Calculated properties

| compound | symmetry | case | method | atomic volume [Å3/atom] | measured |
|---|---|---|---|---|---|
| AlB3N4 | P-43m | - | PBEsol | 7.0 | - |
| cubic perovskite CsCaBr₃ | Pm-3m | - | r2SCAN+rVV10 | 36.4 | - |
| A15 Nb₃Ir | - | - | PBE | 17.1 | volume = 16.89 Å³/atom (diffraction) |
| PtMg | P2₁3 | - | LDA | 15.4 | - |
| AlB2-type NbB₂ | P6/mmm | - | PET-OMAD-S (machine-learned potential) | 9.1 | - |
| SrNa | Pm-3m | - | PET-OMat-S (machine-learned potential) | 45.6 | - |
| antifluorite Li₂Se | Fm-3m | at 6 GPa | r2SCAN+D4 | 15.4 | Li2Se (Fm-3m) at ambient pressure: volume = 18.05 Å³/atom (diffraction) |
| LuNi2 Laves phase | Fd-3m | - | MACE-MPA-0 (machine-learned potential) | 14.8 | volume = 14.81 Å³/atom (diffraction) |
| Pb2SnSTe2 | P-3m1 | - | LDA | 28.9 | - |
| HfW3Al2C2 | P3m1 | - | revPBE | 14.2 | - |
| B2 CoAl | Pm-3m | +2.25% uniaxial strain along [110] | PBEsol | 11.4 | - |
| AlB2-type MgB₂ | - | uniaxial [0001] strain of -0.8% | r²SCAN | 9.5 | unstrained MgB2 (P6/mmm): volume = 9.68 Å³/atom (diffraction) |
| PdAgSnSb | P3m1 | - | PET-MAD-S 1.6 (machine-learned potential) | 22.2 | - |
| C15 LaRu₂ | - | - | PBE | 19.1 | volume = 19.05 Å³/atom (diffraction) |
| wurtzite BP | - | - | PET-MAD-S 1.6+D3(BJ) (machine-learned potential) | 11.6 | BP (F-43m): volume = 11.77 Å³/atom (diffraction) |
| purple plague (AuAl₂) | - | at 5 GPa | MACE-MPA-0 (machine-learned potential) | 17.8 | AuAl2 (Fm-3m) at ambient pressure: volume = 18.00 Å³/atom (diffraction) |
| A7 Sb | - | +2% biaxial strain parallel to (0001) | optB88-vdW | 32.7 | unstrained Sb (R-3m): volume = 29.96 Å³/atom (4 K, diffraction) |
| hcp Re | P63/mmc | - | revTPSS | 14.5 | volume = 14.71 Å³/atom (diffraction) |
| BeZn2S3 | P3m1 | - | PBEsol | 17.6 | - |
| Ti₂AlCu | P4mm | - | PBEsol | 14.9 | - |
| CaBr2 | Fm-3m | - | PBEsol | 29.2 | CaBr2 (Pnnm): volume = 32.74 Å³/atom (diffraction) |
| Ca₃GeAs | Pm-3m | - | r²SCAN | 32.7 | - |
| zinc-blende CdSe | F-43m | - | PET-OMAD-S (machine-learned potential) | 28.1 | CdSe (P63mc): volume = 28.05 Å³/atom (diffraction) |
| fcc Ir | Fm-3m | - | optB88-vdW | 14.5 | volume = 14.15 Å³/atom (diffraction) |
| L1₁-ordered PtCu | - | - | SevenNet-0 (machine-learned potential) | 14.0 | - |
| Mo | Im-3m | +1.6% biaxial strain in the (001) plane | PET-OMat-S (machine-learned potential) | 16.1 | unstrained Mo (Im-3m): volume = 15.58 Å³/atom (diffraction) |
| Mg₂SSe | P-4m2 | - | PBEsol | 24.3 | - |
| α-LiAlO₂ | R-3m | at 1.5 GPa | rSCAN | 7.9 | LiAlO2 (P41212) at ambient pressure: volume = 10.52 Å³/atom (diffraction) |
| anatase-type SnO₂ | I4₁/amd | - | BLYP | 14.7 | SnO2 (P42/mnm): volume = 11.91 Å³/atom (diffraction) |
| Mg₃ZnO₄ | P4/mmm | - | rigid-ion Morse (force field) | 9.4 | - |
| Na2CuO2 | I4/mmm | - | PBEsol | 13.9 | - |
| hexagonal Li₃P | - | +1% biaxial strain parallel to (11-20) | PET-OMat-S (machine-learned potential) | 14.9 | unstrained Li3P (P63/mmc): volume = 14.63 Å³/atom (167 K, diffraction) |